DFT results

- CInLaTi$_{2}$ in P4/mmm: PBEsol v$_{t}$ (polycrystal) 2.913 km/s, θ$_{D}$ from elastic constants 361.2 K
- CuGaHg$_{2}$Te$_{4}$ in I$\bar{4}$: PBEsol (remark: doubtful) κ$_{l}$,avg (300 K) 2.006 W/m-K, lattice thermal conductivity κ$_{L}$ along c at 300 K 1.947 W/m-K, Tr(κ$_{L}$)/3 at 300 K with zero isotopic mass variance 2.014 W/m-K
- BeN$_{2}$OZn$_{3}$ in P4/mmm: PBEsol near-Fermi-level density of states (DOS, window half-width ≈ 0.2 eV) 0.072 states/eV per atom
- MgO: r2SCAN κ$_{l}$,avg (300 K) 58.83 W/m-K, Tr(κ$_{L}$)/3 at 300 K with zero isotopic mass variance 67.45 W/m-K; vs measured: thermal conductivity 37.7 W/(m K) (cubic, 311 K)
- Ag$_{3}$NbS$_{4}$ in I$\bar{4}$3m: AM05 (remark: doubtful: it includes the strain energy of another functional's geometry) formation energy -0.22 eV/atom
- S$_{2}$Se$_{2}$SnW in P$\bar{6}$m2: HSE06+D3(BJ) volume 20.1 Å^3/atom
- NbRu2Al in Fm-3m, +0.5% uniaxial strain along [111]: LDA near-Fermi-level density of states (DOS, window half-width ≈ 0.2 eV) 0.082 states/eV per atom
- F$_{6}$LiP in Fm$\bar{3}$m: vdW-DF3-opt1 formation energy -2.89 eV/atom; vs measured: F6LiP (R-3): formation enthalpy -2296 kJ/mol (298.15 K)
- KN$_{3}$ in R$\bar{3}$m: PBEsol wavenumber of the lowest-lying optical phonon at the Brillouin zone centre (negative if imaginary) 127.6 1/cm, average electronic part of the relative permittivity 2.239, mean long-wavelength refractive index 1.496, refractive index difference n$_{e}$ − n$_{o}$ 0.386; vs measured: KN3 (I4/mcm): electronic permittivity 2.3, size of the birefringence 0.14 (at 589 nm, approximate value)
- BaCaSn2Te4 in P2/m: HSE06 calculated E$_{g}$ 1.52 eV
- Sc4AlGa3 in Cm, at 5 GPa: PET-OMAD-S (machine-learned potential) wavenumber of the lowest-lying optical phonon at the Brillouin zone centre (negative if imaginary) 22.37 1/cm
- ordered Li$_{0.5}$Na$_{0.5}$AlS$_{2}$ in I$\bar{4}$: PBE0 volume 21.4 Å^3/atom
- CdO$_{6}$TeZn$_{2}$ in R3: SevenNet-l3i5+D3(BJ) (machine-learned potential) (remark: without LO-TO splitting) highest-frequency Γ mode without LO–TO splitting 675 1/cm
- Y2SnSe4 in C2/m: PBEsol formation energy -1.43 eV/atom
- Ba$_{2}$BrH$_{3}$ in P$\bar{3}$m1: r2SCAN theoretical density 4.528 g/cm^3, mean nearest-neighbour distance 2.777 Å, length of lattice vector a 4.457 Å, lattice constant c 7.623 Å, mean bond length between the Br site and its 20 nearest neighbours 3.865 Å; vs measured: a = 4.449, c = 7.545 Å (diffraction)
- F$_{6}$Na$_{2}$Ti in P$\bar{6}$2m: PET-MAD-S 1.6 (machine-learned potential) formation energy -3.32 eV/atom
- Ag$_{2}$Ba$_{2}$S$_{2}$Se in C2/m, (001) plane strained biaxially by +1.5%: SevenNet-l3i5 (machine-learned potential) strain-induced change in total energy 2.953 meV atom⁻¹, average in-plane stress (σ$_{xx}$ + σ$_{yy}$)/2 (tensile > 0) 1.075 GPa
- AuGaZn$_{2}$ in P4/mmm: r2SCAN formation energy -0.10 eV/atom
- Ge$_{2}$Hf$_{2}$SiTiZr$_{3}$ in Amm2: PET-OMat-S (machine-learned potential) v$_{t}$ (polycrystal) 2.866 km/s, θ$_{D}$ from elastic constants 354.6 K
- BeS$_{3}$Zn$_{2}$ in Imm2, external pressure of 9 GPa: r2SCAN+D3(BJ)-ATM volume 16.1 Å^3/atom
- AsGeMgP in I2$_{1}$2$_{1}$2$_{1}$: r2SCAN static ε$_{r}$ 11.3
- CeGa$_{6}$Ir$_{2}$La in Amm2: PBEsol volume 19.0 Å^3/atom
- Ti4ZnPd in Cmmm: HISS G$_{VRH}$ 69.08 GPa, Young's modulus E in the Hill approximation 178.8 GPa, Poisson's ratio (Voigt–Reuss–Hill average) 0.294, speed of sound (longitudinal, polycrystalline) 6.128 km/s, v$_{t}$ (polycrystal) 3.311 km/s, θ$_{D}$ from elastic constants 437.1 K
- Bi$_{3}$Sc$_{6}$Se$_{2}$Te in C2/m: r2SCAN wavenumber of the lowest-lying optical phonon at the Brillouin zone centre (negative if imaginary) 58.34 1/cm